{"compound": "cubic K2SBr6", "space_group": "Fm-3m", "method": "MS0", "volume per atom [A^3/atom]": 31.3}
{"compound": "Ca2PdCuP2", "space_group": "P-6m2", "method": "PBEsol", "D(E) averaged from about 0.4 eV below to about 0.4 eV above EF [states/eV per atom]": 0.346}
{"compound": "orthorhombic trititanium aluminide", "space_group": "Pmmn", "experimental value": "Ti3Al (P63/mmc): volume = 16.72 Å³/atom (300 K, diffraction)", "method": "EAM (force field)", "volume per atom [A^3/atom]": 17.3}
{"compound": "cubic Ge7C", "space_group": "P-43m", "method": "PET-OMAD-S (machine-learned potential)", "polycrystalline P-wave velocity [km s⁻¹]": 5.030, "vt (polycrystal) [km s⁻¹]": 2.803, "Debye temperature from elastic constants [K]": 344.4}